PBEsol predicts that the point defect V_Te⁰ in ordered Cd0.5Hg0.5Se0.5Te0.5 [P3m1, no. 156] (36-atom cell) has a mean radial displacement of the defect's first coordination shell (positive outward) of -0.405 Å and a largest displacement magnitude among host-lattice atoms of 0.833 Å.

r2SCAN gives a 2D sheet of Ga3Se2S an electron affinity χ of 3.81 eV.

WC predicts that a (111) slab of PdCd3 (about 7 Å thick, with Al for the outermost Cd) (remark: doubtful) has a DOS near EF (about ±0.2 eV) of 0.453 states/eV per atom.

PBE0@PBE predicts that ordered AlP0.5As0.5(010) [Cm, no. 8] (11.9 Å film) has a VBM depth below vacuum of 6.31 eV.

PET-OMAD-S (machine-learned potential) predicts that the point defect Ge_P in BP [Imm2, no. 44] (under -1.2% of biaxial strain in the (110) plane, 1 in 16) has a ΔE_sub of 1.84 eV.

Measurements on SnSe (Fm-3m) find a volume of 27.27 Å³/atom (diffraction). MACE-MPA-0 (machine-learned potential) gives rocksalt SnSe an atomic volume of 27.6 Å³ per atom.

PBE+D3(BJ) gives a 2D sheet of BiSbSeTe2 [P2/m, no. 10] (1 layer) an E_f of -0.16 eV per atom.

PBE predicts that the point defect V_Zr⁰ in ordered BaZr0.5Ti0.5O3 [Fm-3m, no. 225] (40-atom cell, from the pure elements) has a defect formation enthalpy ΔHf of 14.80 eV.

Experimentally, SbAs (R3m) has a = 4.066, c = 10.889 Å (single crystal, 295 K, single-crystal X-ray diffraction). Experimentally, SbAs (hexagonal, R-3m) has a density of 6 g/cm³ (298 K). LDA predicts that SbAs [R3m, no. 160] has a lattice parameter a of 4.034 Å, a c of 10.44 Å, a ρ of 6.657 g/cm3, a nearest-neighbor distance averaged over all atoms of 2.722 Å and a minimum interatomic distance of 2.722 Å.

Experimentally, bulk Bi2Te3 (R-3m) has a smallest direct gap of 0.18 eV. PBE+D3(BJ) predicts that a 2D sheet of Bi2Te3 [R-3m, no. 166] (1 layer) has a calculated lowest direct bandgap of 1.293 eV.

rev-vdW-DF2 gives a 2D sheet of 2H-TaS2 [P63/mmc, no. 194] (2 layers) a calculated electronic band gap of 0.00 eV.

PBE gives Al substituting for Co in Na2CoSnO4 [C2/m] (1 in 4) a total magnetization of the cell of 8.074 μB and a largest local magnetic moment (spin contribution) of 2.321 μB.